First-principles data

SrMgO₄ in C2, no. 5, (100) plane strained biaxially by +1% / RS-DDH / calculated energy gap: 6.07 eV
CuPo in F4̄3m, no. 216 / HSE06 / density of states N(E) averaged over approximately E_F ± 0.2 eV: 0.646 states/eV per atom / Fermi-surface average of v_F: 7.300 10⁵ m/s / single-crystal elastic constant C11: 46.36 GPa / single-crystal elastic constant C12: 51.33 GPa / single-crystal elastic constant C44: -0.55 GPa
AuCu₂GaS₄ in I4̄2m, no. 121 / r2SCAN / cell parameter a: 5.398 angstrom / cell parameter along the c axis: 10.48 angstrom / theoretical density: 5.675 g/cm3 / average nearest-neighbour interatomic distance: 2.294 angstrom
Fe₂Au₅Si in Pbam, no. 55, lattice parameters set to Fe₂Rh₅Si values / HSE06 / calculated energy gap: 0.00 eV
Mn₂Co₃In in Cmmm, no. 65, lattice parameters set to Mn₂Co₃Al values / optPBE-vdW / density of states N(E) averaged over approximately E_F ± 0.2 eV: 0.482 states/eV per atom / spin polarization near E_F: 83.49 % / largest local magnetic moment (spin contribution): 2.622 μ_B
Au₂Pb in Fd3̄m, no. 227, (001) plane strained biaxially by -1.5% / r2SCAN / mean atomic volume: 21.5 Å^3/atom; vs lab value: unstrained Au2Pb (Fd-3m): volume = 20.75 Å³/atom (diffraction)
Y₂Sc₂InN₅ in C2, no. 5 / MACE-MPA-0 (machine-learned potential) / G_VRH: 118.5 GPa / Hill Young's modulus E_H: 290.2 GPa / largest normal-mode wavenumber at the simulation cell's Brillouin-zone center: 589.0 cm⁻¹ / relative energy E_rel (reference: Imm2 ordering): -14.14 meV/atom / Poisson's ratio ν_H in the Hill approximation: 0.224 / longitudinal wave velocity of the polycrystalline aggregate: 7.626 km/s
CaCuCl₄ in I4/mcm, no. 140 / PBEsol / formation energy per atom: -1.44 eV per atom